Computed values

HSE06 gives CaHfN2 (No. 141) a computed lowest direct band-gap energy E_dir of 1.084 eV and a median ħω of optical transitions of 5.987 eV.

When Cu2GeSe3 (Cc) is measured, the band gap is 0.81 eV (300 K, optical absorption edge). HSE06 gives Cu2GeSe3 (No. 9) a computed lowest direct band-gap energy E_dir of 0.498 eV.